DFT results

## Zn3Lu4Ga (P4/mmm), on the lattice of Mg3Lu4Ga
WC results
calculated band gap: 0.00 eV

## scandium niobate (Cmmm), under uniaxial strain of -1.6% in the [100] direction
evGW0@r²SCAN results
calculated band gap: 3.94 eV
experiment: unstrained ScNbO4 (monoclinic wolframite-type, P2/c): band gap = 4.8 eV (powder, UV-vis diffuse reflectance)